{"compound": "Sn2Ta2O7", "space_group": "Fd-3m, No. 227", "method": "PBE0", "formation energy from the elements [eV atom⁻¹]": -2.2}
{"compound": "rocksalt NbC", "experiment": "zone-centre TO phonon = 17 THz (zone-centre optical mode, TO and LO not distinguished)", "method": "MS2", "zone-center TO phonon frequency [cm-1]": 544}
{"compound": "Fe7C3", "space_group": "Pnma, No. 62", "experiment": "Fe7C3 (phase not stated): bulk modulus = 201 GPa (ferromagnetic, K' fixed at 4, powder X-ray diffraction)", "method": "r²SCAN+D4", "bulk modulus K [GPa]": 254}
{"compound": "Ru2TiGe", "space_group": "Fm-3m", "experiment": "a = 6.034 Å (polycrystal, 300 K, powder X-ray diffraction)", "method": "vdW-DF2", "a [Å]": 6.223}
{"compound": "PtSe2", "space_group": "P-3m1, No. 164", "method": "revTPSS", "formation energy from the elements [eV atom⁻¹]": -0.3}
{"compound": "Mn4Nb2O9", "space_group": "P-3c1, No. 165", "method": "revPBE+D3", "remark": "D3 may have made this false; of the electrons alone, at long wavelengths", "refractive index": 2.71, "birefringence magnitude": 0.186}
{"compound": "rocksalt GdN", "experiment": "formation enthalpy = -331 kJ/mol, or -1.72 eV/atom (rock salt)", "method": "r2SCAN meta-GGA", "formation energy from the elements [eV atom⁻¹]": -1.8}
{"compound": "alpha-MnSO4", "experiment": "volume = 12.09 Å³/atom (diffraction)", "method": "DFT (PBEsol)", "V/N [Å^3/atom]": 12}
{"compound": "half-Heusler MnPtSn", "experiment": "volume = 20.48 Å³/atom (diffraction)", "method": "HSEsol", "V/N [Å^3/atom]": 20}
{"compound": "chalcopyrite CdGeP2", "space_group": "I-42d, No. 122", "experiment": "formation enthalpy = -97.2 kJ/mol", "method": "vdW-DF2", "formation energy from the elements [eV atom⁻¹]": -0.1}
{"compound": "Nb2AlC MAX phase", "method": "revTPSS", "remark": "without LO-TO splitting", "highest optical phonon frequency at Γ [cm-1]": 654}
{"compound": "L21 Mn2VAl", "method": "optB86b-vdW", "formation energy from the elements [eV atom⁻¹]": -0.3}
{"compound": "alpha-As2Te3", "space_group": "C2/m, No. 12", "experiment": "formation enthalpy = -37.656 kJ/mol (298.15 K)", "method": "DFT-LDA", "formation energy from the elements [eV atom⁻¹]": 0.0}
{"compound": "LiH", "space_group": "Fm-3m", "experiment": "C44 = 46.2 GPa (NaCl type, single crystal, 298 K, 7Li isotope, ultrasonic)", "method": "BLYP", "C33 [GPa]": 70.5, "C44 [GPa]": 50.7, "C66 [GPa]": 50.7}
{"compound": "Au", "space_group": "Fm-3m", "experiment": "shear modulus = 28 GPa (fcc, polycrystal), Young's modulus = 80 GPa (fcc, 298 K), Poisson's ratio = 0.42, C11 = 190 GPa, C12 = 157 GPa (single crystal, 298 K, adiabatic)", "method": "MS2", "polycrystalline shear modulus G [GPa]": 25.4, "orientation-averaged Young's modulus [GPa]": 72.6, "isotropic Poisson's ratio": 0.432, "C11 [GPa]": 196, "C12 [GPa]": 168, "C13 [GPa]": 168}
{"compound": "Sc5Ga3", "space_group": "P63/mcm, No. 193", "method": "DFT (PBE)", "V/N [Å^3/atom]": 21}
{"compound": "fluorite-type AuGa2", "method": "r²SCANh", "C33 [GPa]": 104, "C44 [GPa]": 28.0, "C66 [GPa]": 28.0}
{"compound": "phenacite (Be2SiO4)", "experiment": "volume = 8.85 Å³/atom (diffraction)", "method": "PET-OMATPES (a learned potential that was trained on r²SCAN), at its own relaxed structure and not DFT's", "V/N [Å^3/atom]": 9}
{"compound": "rutile NiF2", "space_group": "P42/mnm", "experiment": "a = 4.65 Å", "method": "OFR2", "a [Å]": 4.628, "c [Å]": 3.058}
{"compound": "hexagonal GaN", "experiment": "zone-centre LO phonon = 91 meV", "method": "r²SCAN, harmonic", "highest Γ-point phonon frequency including LO-TO splitting [cm-1]": 739}
{"compound": "huebnerite MnWO4", "experiment": "ordered moment = 4.42 μB (for Mn)", "method": "BLYP", "spin moment at the Mn site [μB]": 4.00}
{"compound": "Re2C", "space_group": "P63/mmc, No. 194", "method": "r²SCAN0", "polycrystalline shear modulus G [GPa]": 315, "orientation-averaged Young's modulus [GPa]": 771, "isotropic Poisson's ratio": 0.224, "C11 [GPa]": 841, "C12 [GPa]": 258, "C13 [GPa]": 228}
{"compound": "BeTe", "space_group": "F-43m", "method": "r²SCAN+D3", "V/N [Å^3/atom]": 22}
{"compound": "NdVO4", "space_group": "I41/amd, No. 141", "experiment": "a = 7.33, c = 6.43 Å (diffraction)", "method": "r²SCAN+rVV10", "a [Å]": 7.332, "c [Å]": 6.428}
{"compound": "alpha-NbO2", "experiment": "formation enthalpy = -795.3 kJ/mol, or -2.748 eV/atom (α, 298 K)", "method": "BLYP", "formation energy from the elements [eV atom⁻¹]": -2.7}
{"compound": "V2AlC MAX phase", "space_group": "P63/mmc, No. 194", "experiment": "bulk modulus = 152 GPa (polycrystal, ultrasonic speeds of sound)", "method": "vdW-DF-cx", "bulk modulus K [GPa]": 181}
{"compound": "LiV3O8", "space_group": "P21/m, No. 11", "method": "LAK", "remark": "without LO-TO splitting", "highest optical phonon frequency at Γ [cm-1]": 1062}
{"compound": "Na3WO4Cl", "space_group": "P4/nmm, No. 129", "experiment": "volume = 16.83 Å³/atom (293 K, diffraction)", "method": "DFT-LDA", "V/N [Å^3/atom]": 16}
{"compound": "EuIrGe3", "space_group": "I4mm", "experiment": "bulk modulus = 101.4 GPa (powder, synchrotron XRD in neon)", "method": "DFT-LDA", "bulk modulus K [GPa]": 112}
{"compound": "ThO2", "space_group": "Fm-3m, No. 225", "experiment": "shear modulus = 100.6 GPa (ceramic, pore-free), Young's modulus = 241 GPa (fluorite, listed only as modulus), Poisson's ratio = 0.284 (single crystal, 298 K, Voigt-Reuss-Hill average of ultrasonic single-crystal constants), C11 = 367 GPa (cubic, single crystal, 298 K), C12 = 106 GPa (fluorite, single crystal, 300 K, ultrasonic pulse-echo)", "method": "r²SCAN+rVV10", "polycrystalline shear modulus G [GPa]": 96.0, "orientation-averaged Young's modulus [GPa]": 249, "isotropic Poisson's ratio": 0.297, "C11 [GPa]": 376, "C12 [GPa]": 119, "C13 [GPa]": 119}
{"compound": "GaMo4S8", "space_group": "F-43m", "experiment": "a = 9.74 Å (diffraction)", "method": "rev-vdW-DF2", "a [Å]": 9.750}
{"compound": "BaCrO4", "space_group": "Pnma", "method": "vdW-DF3-opt2", "polycrystalline shear modulus G [GPa]": 12.9, "orientation-averaged Young's modulus [GPa]": 36.0, "isotropic Poisson's ratio": 0.392, "C11 [GPa]": 93.1, "C12 [GPa]": 49.9, "C13 [GPa]": 38.6}